Computed values

r2SCAN+rVV10 gives MgLa2O4 (I4/mmm) (+2.4% uniaxial strain along [110]) a computed smallest direct gap of 2.922 eV. PBE+rVV10L gives Ag2AuSn (P3m1) (remark: doubtful: it includes the strain energy of another functional's geometry) an energy of formation of 0.06 eV/atom. DFT-PBE predicts that Ba2CaWSe6 (I4/m) (remark: doubtful) has a density of states within about 0.2 eV of the Fermi level of 0.180 states/eV per atom. rev-vdW-DF2 gives AuIn2Sn2Sb (R3m) (+2.4% biaxial strain in the (0001) plane) a volume of 29.6 Å³/atom. DFT (LDA) predicts that Zn5S2Se2Te (I-4m2) (+1% uniaxial strain along [001]) has a volume of 21.6 Å³/atom. DFT-PBEsol gives CaTi2SnO6 (Fm-3m) a lowest optical phonon at the zone centre (negative if imaginary) of -178.5 cm⁻¹. RPBE predicts that PbTiO2S (P4/mmm) has an energy of formation of -1.68 eV/atom. DFT-PBE predicts that chalcopyrite CuGaS2 (I-42d) has a hole mass (harmonic mean over directions) of 0.302 m_e. As measured, it has a hole mass of 0.69 m_e (single crystal, Hall-effect analysis). r2SCAN+rVV10 gives Ti3Co3SiGe2 (P-62c) a density of states within about 0.4 eV of the Fermi level of 0.622 states/eV per atom, a spin polarisation near the Fermi level of 2.97 % and a largest spin moment on one atom of 0.694 μB. DFT-PBE gives Cd2SbI (R-3m) a density of 6.342 g/cm³, a mean distance to the nearest neighbour of 3.060 Å, a lattice constant a of 4.402 Å, a lattice constant c of 22.16 Å and a mean distance from the Sb site to its 6 nearest neighbours of 2.967 Å. SCAN gives BaSrHfZrO6 (P2/m) (remark: doubtful) a hole mass (harmonic mean over directions) of 1.260 m_e. rigid-ion Morse (force field) gives GeSi2O6 (C2) (+1% biaxial strain in the (100) plane) an energy relative to the unstrained cell of 0.538 meV/atom and a mean in-plane stress, positive in tension of 0.643 GPa. GFN1-xTB (tight binding) gives Ga7N2P3As2 (Cm) a volume of 19.8 Å³/atom. HSE06@PBE gives rhombohedral KAsF6 (-1.5% uniaxial strain along [11-20]) a computed band gap of 7.26 eV. DFT-PBEsol predicts that SrTiO3 (Amm2) has a mean electronic relative permittivity of 5.949 and a long-wavelength refractive index (mean over directions) of 2.439. In the lab, SrTiO3 (cubic, Pm-3m) shows a refractive index of 2.41 (mean index). In the lab, SrTiO3 (perovskite, Pm-3m) shows an electronic permittivity of 5.2. DFT-PBEsol predicts that Cs2IBr (Fm-3m) (-0.8% biaxial strain in the (001) plane) has an energy relative to the unstrained cell of 0.568 meV/atom and a mean in-plane stress, positive in tension of -0.247 GPa.